Compound, Space group, System, Functional, Remark, Result, observed
Y2ZnCo3, R-3m, -, DFT-r2SCAN, doubtful: it relaxed to a cell whose proportions differ from the given one's by over 8%, DOS within ~0.2 eV of EF 0.617 states/eV per atom; spin polarisation of the electronic states near the Fermi level 2.85 %; Voigt–Reuss–Hill shear modulus 40.41 GPa; polycrystalline Young's modulus (Hill) 106.1 GPa; elastic modulus C11 186.3 GPa; elastic modulus C12 79.76 GPa, -
CuSbSn, P4/nmm, -, DFT-r2SCAN, doubtful, DOS within ~0.2 eV of EF 0.279 states/eV per atom, -
Zr2Ge, P4/nmm, -, r2SCAN+SOC, -, DOS within ~0.2 eV of EF 0.634 states/eV per atom, -
Hf3Se2, I4/mmm, +1% uniaxial strain along [110], DFT-r2SCAN, -, DOS within ~0.2 eV of EF 0.296 states/eV per atom, -
Hf2IrPtCu2Al2, P-4m2, -, TM, -, DOS within ~0.2 eV of EF 0.496 states/eV per atom, -
MoIr3, Pm-3m, -, DFT-PBEsol, -, "DOS within ~0.2 eV of EF 0.773 states/eV per atom; mean Fermi velocity ⟨vF⟩ 4.778 10⁵ m/s; orientationally averaged unscreened plasma frequency 6.327 eV; product of resistivity and electron mean free path, averaged over directions 7.285 10⁻¹⁶ Ω m²", -
GeTe2 (germanium ditelluride), P42/mnm, -, DFT-r2SCAN, -, DOS within ~0.2 eV of EF 0.781 states/eV per atom, -
MnPbAl2, I4/mmm, -, LAK, -, DOS within ~0.2 eV of EF 0.358 states/eV per atom; mean Fermi velocity ⟨vF⟩ 9.936 10⁵ m/s; spin polarisation of the electronic states near the Fermi level 6.59 %; largest on-site spin moment 3.932 μB, -
LaCu2Ag3, P6/mmm, on the lattice of LaPt2Ag3, DFT-PBEsol, -, "DOS within ~0.2 eV of EF 0.534 states/eV per atom; orientationally averaged unscreened plasma frequency 4.684 eV; Drude ħω_p (ab-plane component) 3.485 eV; ωp ∥ c 6.444 eV; product of resistivity and electron mean free path, averaged over directions 14.56 10⁻¹⁶ Ω m²; basal-plane ρλ 23.56 10⁻¹⁶ Ω m²", -
B19 TiAu, -, -3% biaxial strain in the (100) plane, DFT (LDA), -, DOS within ~0.2 eV of EF 1.176 states/eV per atom; mean Fermi velocity ⟨vF⟩ 2.758 10⁵ m/s; largest on-site spin moment 0.000 μB; strain energy 30.34 meV/atom; direction-averaged in-plane stress σip (positive for tension) -10.72 GPa, "unstrained TiAu (orthorhombic Pmma): ordered moment 0.15 μB (for Ti, neutron diffraction)"
delta-tungsten mononitride, P-6m2, +2.25% shear strain between [0001] and [1-100], DFT-PBEsol, -, DOS within ~0.2 eV of EF 0.497 states/eV per atom; mean Fermi velocity ⟨vF⟩ 7.217 10⁵ m/s; strain energy 1.957 meV/atom; shear stress τ 2.825 GPa, -
VPd2Ag, P4/mmm, -, LAK, -, DOS within ~0.2 eV of EF 0.894 states/eV per atom; mean Fermi velocity ⟨vF⟩ 3.404 10⁵ m/s, -
V2CGe, P63/mmc, -, DFT-PBEsol, -, DOS within ~0.2 eV of EF 0.658 states/eV per atom, -
Hf4CO3, P4/mmm, on the lattice of Hf4CN3, DFT-HSE06, -, DOS within ~0.2 eV of EF 0.346 states/eV per atom, -
Ag2AsS3, Imm2, -1.5% biaxial strain in the (100) plane, DFT-r2SCAN, "doubtful: the average over energy may be far from the value at the Fermi level itself, and can even change the other way", DOS within ~0.2 eV of EF 0.514 states/eV per atom, -
WAu5, Cmmm, -, DFT-PBEsol, -, DOS within ~0.2 eV of EF 0.811 states/eV per atom, -
TiSnTaSe6, P3m1, "+2% biaxial strain in the (10-10) plane, other dimensions held", rev-vdW-DF2, -, DOS within ~0.2 eV of EF 0.379 states/eV per atom, -
AlIn3S4, Pm-3m, -, MVS, doubtful, DOS within ~0.2 eV of EF 0.423 states/eV per atom, -
Mg2LaSi2, P4/mmm, -, SCAN+rVV10, -, DOS within ~0.2 eV of EF 0.327 states/eV per atom, -
TaW2Si6, C222, -, TPSS, -, DOS within ~0.2 eV of EF 0.240 states/eV per atom, -
LaSb2B2N, I4/mmm, -, r2SCAN-L, -, DOS within ~0.2 eV of EF 0.314 states/eV per atom, -
B2 MnZn, Pm-3m, -, DFT-r2SCAN, -, DOS within ~0.2 eV of EF 0.478 states/eV per atom; mean Fermi velocity ⟨vF⟩ 6.484 10⁵ m/s; spin polarisation of the electronic states near the Fermi level -41.21 %; largest on-site spin moment 3.953 μB, "Mn0.50Zn0.50 (alloy, β1, CsCl type, Pm-3m): ordered moment 3.4 μB (for Mn, canted, total Mn moment, neutron diffraction)"
LaPtAs, I41md, +3% biaxial strain in the (110) plane, HSE03, -, DOS within ~0.2 eV of EF 0.371 states/eV per atom; strain energy 21.83 meV/atom; direction-averaged in-plane stress σip (positive for tension) 4.880 GPa, -
WPdPt, Cmcm, +2.4% biaxial strain in the (100) plane, HSEsol, -, DOS within ~0.2 eV of EF 0.483 states/eV per atom; strain energy 32.04 meV/atom; direction-averaged in-plane stress σip (positive for tension) 14.16 GPa, -